First-principles data

orthorhombic CdBe3S3Se (Pmm2) (+1.5% [100] uniaxial strain) was studied in DD-RSH-CAM, where its calculated smallest direct gap equals 4.157 eV.

Within DFT (LDA), tetragonal Rb2RuO2Cl4 (I4/mmm) (in the Cs2RuO2Cl4 lattice) is found to have a calculated smallest direct gap of 1.183 eV.

tetragonal Ba2TlSbO6 (I4/m) was studied in DFT-PBEsol, where its calculated smallest direct gap equals 0.662 eV.

YSc2InN4 (P4/mmm) (+1% biaxial strain in the (001) plane) was studied in DFT-r2SCAN, where its calculated smallest direct gap equals 0.656 eV.

monoclinic SnGeS2 (Pm) was studied in DFT-HSE06, where its calculated smallest direct gap equals 1.160 eV.

ZnAl2O4 spinel (Fd-3m) (-1.5% biaxial strain in the (001) plane, other dimensions held) was studied in DFT-HSE06, where its calculated smallest direct gap equals 6.240 eV.

CsNaSe (P4/nmm) (on the lattice of RbNaSe) was studied in B1WC, where its calculated smallest direct gap equals 3.445 eV.

Within DSH, orthorhombic Sb2O3 (Fdd2) is found to have a calculated smallest direct gap of 5.670 eV. Experimentally, Sb2O3 (Pccn) has a band gap of 3.32 eV (powder, UV-Vis diffuse reflectance).